BaSr2Ti2SnO9 (P3m1); GGA-PBE; mean electron mass 1.26 m_e
rock-salt TiN, [111] axis strained uniaxially by +0.5%; GFN1-xTB (tight binding) (remark: without LO-TO splitting); top optical phonon 281 cm-1
SiGe7 (P-43m), +2% biaxial strain in the (110) plane, other dimensions held; GGA-PBEsol; energy relative to the unstrained cell 9.419 meV/atom; mean in-plane stress, positive in tension 3.160 GPa
orthorhombic NbTaO5 (Pmc21, no. 26), +3% biaxial strain in (010), no Poisson relaxation; r2SCAN meta-GGA (remark: doubtful); mean electron mass 1.10 m_e
LaAgO2 (R-3m), on the lattice of LuAgO2; GGA-PBE (remark: doubtful); mean electron mass 0.52 m_e
NiAs-type CrTe (P63/mmc, no. 194), (0001) plane strained biaxially by -3%; DFT-LDA; calculated band gap 0.0 eV; vs measured: unstrained CrTe (B8_1 (NiAs type), P63/mmc): band gap = 0 eV (metallic, no gap)
Al4TeSe2S (P3), -1% biaxial strain in the (0001) plane; PBE+D3(BJ); mean electron mass 0.49 m_e
δ-Ga3Ni5, [100] axis strained uniaxially by +1%; WC; density of states within about 0.2 eV of the Fermi level 0.486 states/eV per atom; energy relative to the unstrained cell 0.122 meV/atom; uniaxial stress, positive in tension 0.848 GPa
WS2, sheet, -2% biaxial strain in its plane; PBEsol+SOC; electron affinity 5.5 eV
Ga4TeSe2S, two-dimensional structure; HSE06 hybrid DFT (remark: doubtful); electron affinity 3.5 eV
tetragonal ZnAgMn6N2 (P4/mmm, no. 123), [100] axis strained uniaxially by +1.6%; GGA-PBEsol; lattice constant c 7.674 Å; density 8.022 g/cm³; mean distance to the nearest neighbour 2.042 Å; shortest distance from Mn to its first shell of neighbours 1.877 Å; longest distance from Mn to its first shell of neighbours 1.939 Å; mean transverse strain -0.456 %
tetragonal NbKO3 (P4mm, no. 99), (001) plane strained biaxially by +2.25%; DFT-LDA; calculated smallest direct gap 2.138 eV
trigonal CrCoNa2O4 (P-3m1, no. 164); SevenNet-0 (machine-learned potential); elastic constant C44 24.91 GPa; Poisson's ratio (Hill average) 0.303; longitudinal speed of sound in a polycrystal 5.592 km/s; transverse speed of sound in a polycrystal 2.971 km/s; elastic Debye temperature 448.6 K
cubic ordered In0.75Ga0.25P (P-43m, no. 215); PBE+D3(BJ); calculated band gap 0.8 eV; vs measured: In0.75Ga0.25P (P63mc): band gap = 1.6 eV (nanostructure, 10 K, photoluminescence assigned to band-to-band emission)
trigonal CrMoS2Se2 (P3m1, no. 156), (0001) plane strained biaxially by -1.2%; rev-vdW-DF2; energy relative to the unstrained cell 3.927 meV/atom; mean in-plane stress, positive in tension -2.820 GPa
rock-salt HfC (Fm-3m), +1.5% biaxial strain in the (110) plane; GGA-PBE; lowest optical phonon at the zone centre (negative if imaginary) 391.1 cm⁻¹